DFT results

Task: estimate the r2SCAN+rVV10 result for ordered In$_{0.5}$Ga$_{1.5}$O$_3$ (Cm, No. 8).
Answer: volume 11.4 Å^3/atom

Task: estimate the G0W0@HSE06 with spin-orbit coupling result for SnZnCa (P6$_3$/mmc, No. 194).
Answer: E$_{inv}$ (G0W0, negative for inverted bands) 0.46 eV and energy margin of the class assignment at the G0W0 level 0.46 eV

Task: estimate the HSE06 result for SnGa$_4$Sb$_2$Se (I$\bar{4}$, No. 82).
Answer: calculated smallest valence-to-conduction band separation at the same k-point 0.50 eV

Task: estimate the r2SCAN result for ordered BeTe$_{0.5}$Se$_{0.5}$ (P$\bar{4}$m2, No. 115).
Answer: volume 19.9 Å^3/atom

Q: What does r2SCAN+U give for β-CrSr$_2$O$_4$ (remark: the magnetic order is undecided)?
A: The maximum on-site magnetic moment is 1.52 μB, the μ$_{0M}$ is 0.00 T and the energy change from FM to the most stable non-FM ordering is -1 meV per magnetic atom.

Task: estimate the r2SCAN result for ZnNiBa$_2$ (R3m, No. 160).
Answer: volume 35.8 Å^3/atom

Q: What does r2SCAN give for pyrite-type SiP2 (Pa-3)?
A: The shear modulus G is 89 GPa and the Young's modulus (Y) is 214 GPa.

Task: estimate the r2SCAN+U result for KGe$_2$V$_3$O$_9$ (P6$_3$/mmc, No. 194).
Answer: shear modulus G 51 GPa and Young's modulus (Y) 132 GPa

Q: What does AFQMC on the volume (with the RPA's size correction) give for chalcopyrite ZGP?
A: The B$_0$ (AFQMC) is 88.9 GPa, the equilibrium volume V$_0$ from auxiliary-field QMC is 19.93 Å^3/atom and the AFQMC volume correction is 0.2 %.
As measured, it has a bulk modulus of 79 GPa (energy-dispersive x-ray diffraction in a diamond anvil cell) and a volume of 20.05 Å³/atom (diffraction).

Q: What does r2SCAN give for antiperovskite InCo$_3$N?
A: The bulk modulus is 214 GPa.

Task: estimate the r2SCAN+U result for FeAcO$_3$ (Pm$\bar{3}$m, No. 221).
Answer: net magnetization 0.00 μB/atom

Task: estimate the HSE06 result for NbRhSn (F-43m).
Answer: calculated smallest valence-to-conduction band separation at the same k-point 1.54 eV